First-principles data

At the LDA level, MgTiRhIn (F-43m) shows a computed E_g (direct) of 1.118 eV.
According to r2SCAN, TiSrO3 (P2_1/m) (ε_[001] = +3%, uniaxial) (remark: without LO-TO splitting) has an ω_max(Γ) of 844 cm^-1. Experimentally, unstrained TiSrO3 (cubic perovskite, Pm-3m) has a highest zone-centre phonon of 546 cm⁻¹ (earlier experimental reports).
At the HSE12 level, Y6O (P-31m) (on the lattice of Sc6O) shows an electronic density of states near the Fermi level (within about 0.2 eV) of 0.868 states/eV per atom.
According to rVV10, SnHfSe4 (P2/m) has an enthalpy of formation of -0.74 eV atom⁻¹.